DFT results

We ran derived from HSE06, and from the study of a defect (r2SCAN, against HSE06's band edges, with one trapped carrier's self-interaction removed), and from the study of a defect (r2SCAN, against HSE06's band edges) on the hydrogen interstitial in BaNb2O6 in P-3, trigonal and found that its formation energy of H⁺ with the Fermi level at the H donor level is 1.52 eV.
We ran PBEsol on Ti3NbC2N2 in R-3m, rhombohedral and found that its incompressibility is 295 GPa.
We ran r2SCAN+rVV10 on InN in F-43m and found that its formation energy is -0.1 eV per atom. As measured, InN (P63mc) has a formation enthalpy of -4.2 kcal/mol (298 K).
When Mg2TiO4 in P2/c, monoclinic is calculated with r2SCAN, the magnetic moment is 0.0 μB per atom.
When distorted antiperovskite Ca3AsN is calculated with r2SCAN+rVV10, the V/N is 21 Å^3/atom. As measured, it has a volume of 21.54 Å³/atom (diffraction).
We ran r2SCAN on Ca2Hf3C3O2 in I4/mmm, tetragonal and found that its incompressibility is 174 GPa.
When CsAlO(TeO3) in Pnma is calculated with r2SCAN, the incompressibility is 28 GPa.
When V in Pm-3m, cubic (treated as non-magnetic) is calculated with r2SCAN, the density ρ is 6.32 g/cm³, the cohesion energy is 4.62 eV per atom and the density of states at the Fermi energy is 1.609 per eV per atom. As measured, V (cubic, Im-3m) has a density of 6110 kg/m³ (298 K). As measured, V (phase not stated) has a cohesive energy of 515 kJ/mol (sublimation energy at 298 K).
We ran r2SCAN on Pd7SbAs2 in I4/mmm, tetragonal and found that its V/N is 17 Å^3/atom.
When Zr3Nb2Ga3 in P6_3/mcm, hexagonal is calculated with r2SCAN, the incompressibility is 137 GPa.
When CdZn3S4(210) in Pmn2_1, orthorhombic is calculated with r2SCAN+rVV10, the ionization potential is 6.2 eV.
We ran r2SCAN on the (001) surface of BaPbSe2 in C2/c and found that its ionization potential is 4.4 eV.
When Ho2ScHfRe6Os2(10-11) in P3m1, trigonal is calculated with PBEsol, the surface energy is 2.7 J/m^2.
When VMoO5 in P4/n, tetragonal is calculated with r2SCAN+U, the V/N is 13 Å^3/atom. Experimentally, it has a volume of 13.30 Å³/atom (diffraction).
We ran HSE06 on CdIn3GeN5 in C222_1, orthorhombic and found that its computed minimum direct band gap is 0.95 eV and its computed Eg^SOC is 0.95 eV.
When La6IrGa2(11-20) in P-62m, hexagonal is calculated with r2SCAN, the surface energy is 0.9 J/m^2.